Simulation summary

Crystal, Symmetry, System, Theory, Remark, Result, experimental value
monoclinic PdSiS4, C2/m, -, r²SCAN+rVV10, -, "calculated direct gap E_g,dir 1.022 eV", -
GaAlIn2Sb4, Cm, -, hybrid DFT (HSE06), -, "calculated direct gap E_g,dir 0.657 eV; hole effective mass m_h* harmonically averaged over directions 0.096 m_0", -
Cd4Zn2SeS3Te2, C2, -4.5% biaxial strain in the (001) plane, revPBE0, -, "calculated direct gap E_g,dir 2.230 eV; elastic strain energy 21.82 meV atom⁻¹; avg. in-plane stress (+ = tension) -2.937 GPa", -
InTaSe4, P2/c, -, hybrid DFT (HSE06), doubtful, "calculated direct gap E_g,dir 0.427 eV", -
orthorhombic ZrSnO4, Cmmm, -, DFT (r2SCAN), -, "calculated direct gap E_g,dir 2.839 eV", -
tetragonal Ga3NAs2, I-4m2, "(001) biaxial strain, ε_∥ = +1.5%, ε_⊥ = 0", hybrid DFT (HSE06), -, "calculated direct gap E_g,dir 0.255 eV", -
CdGaAlSSe3, P1, +2% biaxial strain in the (001) plane, HSE12, -, "calculated direct gap E_g,dir 3.165 eV; elastic strain energy 2.723 meV atom⁻¹; avg. in-plane stress (+ = tension) 0.840 GPa", -
BaPb2F6, Immm, -, HISS+SOC, -, "calculated direct gap E_g,dir 6.489 eV", -
rhombohedral CaZrN2, R-3m, under 1.5 GPa, LC-ωPBE, -, "calculated direct gap E_g,dir 7.256 eV", -
SrLiSF, P4/nmm, -, hybrid DFT (HSE06), -, "calculated direct gap E_g,dir 4.701 eV; hole effective mass m_h* harmonically averaged over directions 0.958 m_0", -
MgZn3S2Se2, Pm, -, hybrid DFT (HSE06), -, "calculated direct gap E_g,dir 2.878 eV", -
orthorhombic HfPb2GeO8, Cmm2, same cell size and shape as HfSn2GeO8, LMBJ, -, "calculated direct gap E_g,dir 2.596 eV", -
trigonal Sr2NH, P-3m1, -, HISS+SOC, -, "calculated direct gap E_g,dir 3.104 eV", -
rhombohedral NaNCO, R3m, -, GW (G0W0 from PBE), -, "calculated direct gap E_g,dir 7.903 eV", -
cubic MgTiRhGa, F-43m, -, DD-r²SCANH, -, "calculated direct gap E_g,dir 1.661 eV", -
tetragonal NaCaAsO4, I-4, -, HSE12s, -, "calculated direct gap E_g,dir 6.125 eV", -
Rb2BaSn2Te4, C2/m, -, DFT (r2SCAN), -, "calculated direct gap E_g,dir 0.907 eV", -
Li2CaPbBr6, R3, -, DFT (r2SCAN), -, "calculated direct gap E_g,dir 4.228 eV", -
tetragonal Rb2CdF2Cl2, I4/mmm, under 3 GPa, hybrid DFT (HSE06), -, "calculated direct gap E_g,dir 5.752 eV", -
monoclinic SnSi4O9, C2, -, AM05, -, "calculated direct gap E_g,dir 3.513 eV", -
rhombohedral FrKI2, R-3m, "(0001) biaxial strain, ε_∥ = +3%, ε_⊥ = 0", hybrid DFT (HSE06), -, "calculated direct gap E_g,dir 4.452 eV", -
trigonal Ca2In2S5, P-3m1, -0.8% biaxial strain parallel to (0001), HSE06+D3, -, "calculated direct gap E_g,dir 1.786 eV; elastic strain energy 1.131 meV atom⁻¹; avg. in-plane stress (+ = tension) -0.836 GPa", -
half-Heusler YPdSb, F-43m, -, LDA (VWN), -, "calculated direct gap E_g,dir 0.950 eV", -
trigonal AgAlS2, P3m1, "(11-20) biaxial strain, ε_∥ = +1.5%, ε_⊥ = 0", DD-RSH-CAM, -, "calculated direct gap E_g,dir 2.998 eV", "unstrained AgAlS2 (I-42d): band gap 3.13 eV (single crystal, room-temperature gap)"
rhombohedral WTe2, R3m, "(0001) biaxial strain, ε_∥ = +3%, ε_⊥ = 0", r²SCAN+rVV10, -, "calculated direct gap E_g,dir 0.870 eV", -
Mg4SSe2Te, Pmm2, -, hybrid DFT (HSE06), -, "calculated direct gap E_g,dir 2.858 eV", -
rhombohedral MgLa2SnO6, R-3, +1.6% strain applied along the [0001] axis, hybrid DFT (HSE06), -, "calculated direct gap E_g,dir 6.161 eV; elastic strain energy 2.123 meV atom⁻¹; σ (uniaxial, tension positive) 3.286 GPa", -
tetragonal NaAlO2, I-42d, -, MS2, -, "calculated direct gap E_g,dir 4.655 eV", -
Hg3Zn3S5Se, P3m1, -, hybrid DFT (HSE06), -, "calculated direct gap E_g,dir 1.335 eV", -
rhombohedral In2BAl2N5, R3m, -, hybrid DFT (HSE06), -, "calculated direct gap E_g,dir 1.906 eV", -
rhombohedral LiThNS, R-3m, -, optB88-vdW, -, "calculated direct gap E_g,dir 2.045 eV", -
LiCdSeI, R3m, -, hybrid DFT (HSE06), -, "calculated direct gap E_g,dir 2.324 eV; hole effective mass m_h* harmonically averaged over directions 0.384 m_0", -